DFT results

compound; space group; case; functional; remark; result; lab value
SrPd₃Au₂; P6/mmm; -; PET-OMat-S (machine-learned potential); -; "G_VRH 41.64 GPa; E_Hill 109.6 GPa; elastic tensor component C11 140.4 GPa; elastic tensor component C12 64.43 GPa; elastic tensor component C13 75.13 GPa; elastic tensor component C33 201.4 GPa"; -
MnFePdGa; F4̄3m; -; PBEsol+SOC; -; "mean density of states in a window of roughly ±0.2 eV centred on EF 0.567 states/eV per atom; highest spin magnetic moment among all atomic sites 3.037 μ_B; maximum absolute local orbital moment 0.019 μ_B"; -
YScCu₂; Fm3̄m; -; SCAN; -; ΔEf -0.3 eV per atom; -
yttrium monoaluminate; Pnma; pressure: 9 GPa; DFT (PBEsol); -; calculated bandgap 5.7 eV; -
magnesium ditantalate; P4₂/mnm; under uniaxial strain of +1.6% in the [110] direction, other dimensions fixed; rMS-RPBEl; -; calculated direct band gap 2.983 eV; unstrained MgTa2O6 (P42/mnm): band gap = 4.28 eV (absorption edge in optical transmission)
Si₂CGe; P3m1; (0001) plane strained biaxially by +2.4%, remaining dimensions unchanged; HSE06 hybrid DFT; -; mean density of states in a window of roughly ±0.2 eV centred on EF 0.107 states/eV per atom; -
Ag₂CdGeSeTe₃; Cm; under uniaxial strain of +1% in the [100] direction; r2SCAN meta-GGA; -; volume per atom 31 Å^3/atom; -
CaMgBiI; R3̄m; -; rVV10; without LO-TO splitting; highest phonon wavenumber at q = 0 (without LO–TO splitting) 235 cm⁻¹; -
ScNbIn; I4mm; -; HSE03; -; calculated bandgap 0.0 eV; -
Rb₂LiAsF₆; Fm3̄m; -; DFT (PBEsol); -; ΔEf -2.6 eV per atom; -
Cs₂Rb₂OI₂; I4/mmm; -; r2SCAN+D3(BJ)-ATM; -; me* 0.36 m_0; -
Y2LuGaN; P4/mmm; on the lattice of Y2ScGaN; HSE06 hybrid DFT; -; mean density of states in a window of roughly ±0.2 eV centred on EF 0.334 states/eV per atom; -